tungsten aluminum oxide WAlO4 (Cmmm, orthorhombic), +1.5% biaxial strain in the (001) plane, other dimensions held by PBEsol => calculated band gap 0.00 eV
cadmium iodide CdI3 (C2, monoclinic) by HSE06 => calculated band gap 2.74 eV
O7P4Se (P-1, triclinic), at 8 GPa by Hartree-Fock => calculated band gap 10.76 eV
Au5K7O16Sb4 (P2, monoclinic) by r2SCANh => calculated band gap 2.13 eV
Pd-Cd compound Pd2Cd (P63/mmc, hexagonal) by WC => calculated band gap 0.00 eV
beryllium zinc telluride BeZnTe2 (Pm, monoclinic), Pm order with 58% unlike pairs by HSE06 => calculated band gap 2.64 eV
magnesium tin arsenide MgSn2As2 (Cmc21, orthorhombic), -1% uniaxial strain along [100] by HSE06 => calculated band gap 0.00 eV
ReO3-type O3W by HSE06 => calculated band gap 1.69 eV [experimental value: O3W (P21/c): band gap 2.7 eV (indirect)]
ordered CdSe0.5Te0.5, 2D form by HSE06 => calculated band gap 0.00 eV
Ru9Pt (P-6m2), at 2.5 GPa by r²SCAN => calculated band gap 0.00 eV
As2SSc3 (P-3m1, trigonal) by MS1 => calculated band gap 0.00 eV
Bi2OS2 (P4/nmm, tetragonal), -2.25% biaxial strain in the (001) plane by HSE06+D3 => calculated band gap 1.34 eV [experimental value: Bi2OS2 (P4/nmm): optical gap 0.99 eV (from a Tauc plot that assumes a direct transition, at an unstated temperature, by diffuse reflectance, on a powder)]
CdIn2O6Si (R3, rhombohedral), +3% uniaxial strain along [0001] by r²SCAN => calculated band gap 1.84 eV
cobalt aluminum selenide Co3Al2Se6 (R3, rhombohedral), spins parallel by v2-sregTM => calculated band gap 0.00 eV
Mn2Ir3Ge (P63/mmc) by HSE12s (remark: not the ground state) => calculated band gap 0.00 eV
Zr4FeNiSb2 (Pm) by PBEsol => calculated band gap 0.00 eV
lanthanum nickel sulfide La3Ni2S6 (I4/mmm, tetragonal) by HSEsol => calculated band gap 0.00 eV
TeSe3O8 (Pm), -1% uniaxial strain along [010] by HSE06+D3(BJ) => calculated band gap 4.79 eV
Ba-Ag-Bi compound BaAgBi (P63/mmc, hexagonal) by M06-2X (remark: doubtful) => calculated band gap 2.31 eV
aluminum niobium oxide AlNbO4 (P21212, orthorhombic), +1% biaxial strain in the (100) plane by DSH => calculated band gap 4.52 eV
zirconium silicide ZrSi2 (Cmcm, orthorhombic), at 20 GPa by rSCAN => calculated band gap 0.00 eV [experimental value: ZrSi2 (Cmcm) at ambient pressure: band gap 0 eV (metallic, no gap)]
CuAu-type CuGaTe2 by B1WC => calculated band gap 0.75 eV [experimental value: CuGaTe2 (phase not stated): band gap 1.23 eV (298 K, direct)]
CrO8RbS2 (P-3, trigonal), +1.2% shear strain between [0001] and [1-100] by r²SCAN => calculated band gap 2.98 eV
TiRh2Al5 (Cm), on the lattice of TiNi2Al5 by HSE12s => calculated band gap 0.00 eV
AlGeO6Ta (P42nm, tetragonal), +2% uniaxial strain along [001] by r2SCAN0 => calculated band gap 4.75 eV
Co3NiAl2 (Cm), -0.8% biaxial strain in the (100) plane by HSE06 => calculated band gap 0.00 eV
tantalum vanadium oxide TaVO5 (Pmc21, orthorhombic), +3% biaxial strain in the (001) plane by HSE06 => calculated band gap 2.75 eV
C8H6Br4 (P-1, triclinic), at 8 GPa by HSE06+D3 => calculated band gap 3.58 eV
O4SeTe (Pmmn, orthorhombic) by B1WC => calculated band gap 3.34 eV
RuSeTeTi6 (P-6, hexagonal), on the lattice of Zr6RuTeSe by LDA => calculated band gap 0.00 eV
Ta3Nb4Co6 (R-3m), -1.5% biaxial strain in the (0001) plane by r²SCAN => calculated band gap 0.00 eV
1T-ZrTe2 (P-3m1), +1% uniaxial strain along [11-20] by v2-sregTM => calculated band gap 0.00 eV